Calculated properties

Q: What does PET-MAD-S 1.6 (machine-learned potential) give for tetragonal NbSi₂ (I4/mmm) (in the unit cell of MoSi₂)?
A: The lowest optical phonon at the zone centre (negative if imaginary) is 328.1 cm⁻¹.

Task: estimate the PET-OMat-S (machine-learned potential) result for tetragonal Mn₂RhGa (P4/mmm).
Answer: lowest optical phonon at the zone centre (negative if imaginary) 145.2 cm⁻¹

Task: estimate the DFT (PBEsol) result for LiIn (Fd-3m).
Answer: lowest optical phonon at the zone centre (negative if imaginary) 130.8 cm⁻¹

Task: estimate the DFT (PBEsol) result for trigonal GeSiC₂ (P3m1) (-1% isotropic strain within the (0001) plane).
Answer: lowest optical phonon at the zone centre (negative if imaginary) 132.2 cm⁻¹ and mean electronic relative permittivity 7.506

Q: What does PET-OMAD-S (machine-learned potential) give for tetragonal Pb₂SrCl₆ (I4/mmm)?
A: The lowest optical phonon at the zone centre (negative if imaginary) is -125.9 cm⁻¹.

Task: estimate the DFT (PBEsol) result for β-Si₃N₄ (starting from the P63/m structure).
Answer: lowest optical phonon at the zone centre (negative if imaginary) 173.9 cm⁻¹ and mean electronic relative permittivity 4.317
Experimentally, Si3N4 (P63/m) has an electronic permittivity of 4.

Q: What does MACE-MPA-0 (machine-learned potential) give for orthorhombic SiGe (Pmna)?
A: The lowest optical phonon at the zone centre (negative if imaginary) is 87.23 cm⁻¹.

Task: estimate the PET-OMat-S+D3(BJ) (machine-learned potential) result for monoclinic SnPtS₂Se₂ (Pm).
Answer: lowest optical phonon at the zone centre (negative if imaginary) 92.67 cm⁻¹

Task: estimate the PET-MAD-S 1.6 (machine-learned potential) result for monoclinic GeHf₅N₈ (Pm).
Answer: lowest optical phonon at the zone centre (negative if imaginary) 54.77 cm⁻¹

Task: estimate the r2SCAN meta-GGA result for rhombohedral CsTlPtCl₃Br₃ (R3m).
Answer: lowest optical phonon at the zone centre (negative if imaginary) 20.65 cm⁻¹

Q: What does PBE+D3(BJ) give for hexagonal WZrS₄ (P-6m2)?
A: The lowest optical phonon at the zone centre (negative if imaginary) is 24.88 cm⁻¹.

Task: estimate the DFT (PBEsol) result for nitratine (NaNO₃) (R-3c) (at 2 GPa).
Answer: lowest optical phonon at the zone centre (negative if imaginary) 51.74 cm⁻¹

Q: What does DFT (PBEsol) give for orthorhombic SnSi₃ (Fmm2) (uniaxial strain ∥ [001]: +3%, transverse dimensions constant)?
A: The lowest optical phonon at the zone centre (negative if imaginary) is 95.79 cm⁻¹.

Q: What does SevenNet-l3i5 (machine-learned potential) give for Ca2ZrSnO6 (P4/mmm)?
A: The lowest optical phonon at the zone centre (negative if imaginary) is -219.1 cm⁻¹.

Task: estimate the DFT (PBE) result for orthorhombic HAuO₂ (Pmn2₁).
Answer: lowest optical phonon at the zone centre (negative if imaginary) 14.76 cm⁻¹

Task: estimate the r2SCAN meta-GGA result for a two-dimensional structure of WSe₂ (biaxial strain ε∥ = +1%).
Answer: lowest optical phonon at the zone centre (negative if imaginary) 171.8 cm⁻¹

Q: What does PET-OMat-S (machine-learned potential) give for orthorhombic Rb₂PdTe₂ (Immm) (+1.5% isotropic strain within the (001) plane)?
A: The lowest optical phonon at the zone centre (negative if imaginary) is 42.35 cm⁻¹.

Q: What does PET-OMAD-S+D3(BJ) (machine-learned potential) give for wurtzite InP (+2% (0001) biaxial strain, out-of-plane dimension fixed)?
A: The lowest optical phonon at the zone centre (negative if imaginary) is 54.87 cm⁻¹.

Task: estimate the GFN1-xTB (tight binding) result for Co4GeSi3 (R3).
Answer: lowest optical phonon at the zone centre (negative if imaginary) 142.7 cm⁻¹

Task: estimate the GFN1-xTB (tight binding) result for monoclinic WMoS₂Se₂ (Pm).
Answer: lowest optical phonon at the zone centre (negative if imaginary) 23.24 cm⁻¹

Task: estimate the MACE-MPA-0 (machine-learned potential) result for AgLiTaNbO6 (R3).
Answer: lowest optical phonon at the zone centre (negative if imaginary) 66.94 cm⁻¹

Q: What does PW91 give for wurtzite GaSb (-0.5% [11-20] uniaxial strain)?
A: The lowest optical phonon at the zone centre (negative if imaginary) is 39.74 cm⁻¹.

Q: What does DFT (PBEsol) give for TiO2 (P42/nmc) (at 8 GPa)?
A: The lowest optical phonon at the zone centre (negative if imaginary) is -113.4 cm⁻¹.

Q: What does MACE-MPA-0 (machine-learned potential) give for hexagonal Ge₃Si (P6₃mc)?
A: The lowest optical phonon at the zone centre (negative if imaginary) is 58.26 cm⁻¹.